DFT results

ScIn2GaN4 (P3m1), -2.4% biaxial strain in the (0001) plane by PBE => mean atomic volume 14.2 Å^3/atom
orthorhombic Cd$_3$HgSe$_2$Te$_2$ (Pmm2), (001) biaxial strain, ε = -1% by PBE => mean atomic volume 33.0 Å^3/atom
orthorhombic BaSnTi$_2$O$_6$ (Amm2) by RPBE (remark: doubtful: it relaxed to a cell whose proportions differ from the given one's by over 8%) => mean atomic volume 14.4 Å^3/atom
orthorhombic Pt$_2$In$_3$Al (Cmmm) by PBEsol => mean atomic volume 20.5 Å^3/atom
cubic La$_2$NiTiO$_6$ (Fm$\bar{3}$m) by r²SCAN (remark: not the ground state) => mean atomic volume 11.9 Å^3/atom
tetragonal MgHg$_4$S$_5$ (I$\bar{4}$m2) by PBEsol => mean atomic volume 24.8 Å^3/atom
orthorhombic GeSi$_2$ (Imm2), pressurized to 0.5 GPa by PET-OMAD-S (machine-learned potential) => mean atomic volume 20.7 Å^3/atom
rhombohedral RuMoN$_2$ (R$\bar{3}$m), pressurized to 6 GPa by PET-OMat-S (machine-learned potential) => mean atomic volume 9.6 Å^3/atom
Au (Fm-3m), -2.25% biaxial strain in the (001) plane by PBEsol => mean atomic volume 16.9 Å^3/atom [measured: unstrained Au (Fm-3m): volume 16.96 Å³/atom (diffraction)]
tetragonal Hf$_2$Ge (I4/mcm), (100) biaxial strain, ε = +3% by PBEsol => mean atomic volume 19.5 Å^3/atom
monoclinic Sc$_3$Ga$_2$N$_5$ (C2/m) by PET-OMAD-S (machine-learned potential) => mean atomic volume 10.5 Å^3/atom
trigonal Ge$_4$SnC$_3$ (P3m1), (0001) biaxial strain, ε = +1.5% by PET-OMat-S (machine-learned potential) => mean atomic volume 16.5 Å^3/atom
tetragonal CsKF$_2$ (P4/mmm) by PBEsol => mean atomic volume 23.2 Å^3/atom
rhombohedral CdZnAsCl (R3m), pressurized to 1 GPa by PET-OMAD-S (machine-learned potential) => mean atomic volume 24.7 Å^3/atom
rhombohedral Li$_2$NbBiSe$_6$ (R$\bar{3}$), pressurized to 3 GPa by CHGNet 0.3.0 (machine-learned potential) => mean atomic volume 22.8 Å^3/atom
4H-SiC, (0001) biaxial strain, ε = +0.75% by GFN1-xTB (tight binding) => mean atomic volume 11.4 Å^3/atom [measured: unstrained SiC (R3m): volume 10.33 Å³/atom (diffraction)]